Simulation summary

Formula & Space group & measured & Theory & Remark & Result \\
\hline
Ru2TiGe & Fm-3m & - & r²SCAN+rVV10 & - & cohesive energy 6.37 eV per atom \\
sphene (calcium titanosilicate) & C2/c & - & vdW-DF-cx & - & lattice constant a 6.552 Å; lattice constant b 8.705 Å; lattice constant c 7.027 Å; cell angle β 113.66 degrees \\
tetragonal cerium dicarbide & - & volume 16.21 Å³/atom (diffraction) & r2SCAN meta-GGA & - & volume 15.7 Å³ per atom \\
face-centered cubic elemental lead & - & volume 30.33 Å³/atom (diffraction) & OFR2 & - & volume 30.0 Å³ per atom \\
palladosilicide (dipalladium silicide) & - & Debye temperature 337 K (calorimetric, low-temperature specific heat) & PBE+D3 & - & longitudinal speed of sound 5.38 km/s; transverse speed of sound 2.47 km/s; Debye temperature 335 K \\
TbB₄ (terbium tetraboride) & P4/mbm & - & HSE06+D3 & - & elastic constant C33 487 GPa; elastic constant C44 132 GPa; elastic constant C66 151 GPa \\
Cu₃CdTi₄O₁₂ & Im-3 & - & r²SCAN0 & in its own antiferromagnetic order & magnetic moment 0.00 μB per atom \\
rhombohedral trinickel disulphide & - & - & LAK & - & longitudinal speed of sound 5.76 km/s; transverse speed of sound 3.13 km/s; Debye temperature 430 K \\
PrFe₄P₁₂ & Im-3 & - & r²SCAN+rVV10 & - & bulk modulus 169 GPa \\
CaMg2 & P63/mmc & a = 6.23, c = 10.12 Å (C14) & rVV10 & - & lattice constant a 6.200 Å; lattice constant c 9.955 Å \\
half-Heusler MnPtSn & F-43m & ordered moment 3.52 μB (cubic half-Heusler, for Mn, 2 K, powder neutron diffraction) & revPBE & - & spin moment of Mn 3.85 μB \\
BaEr₂CuO₅ (Er-211) & Pnma & volume 13.40 Å³/atom (diffraction) & r²SCAN+rVV10 & - & volume 13.2 Å³ per atom \\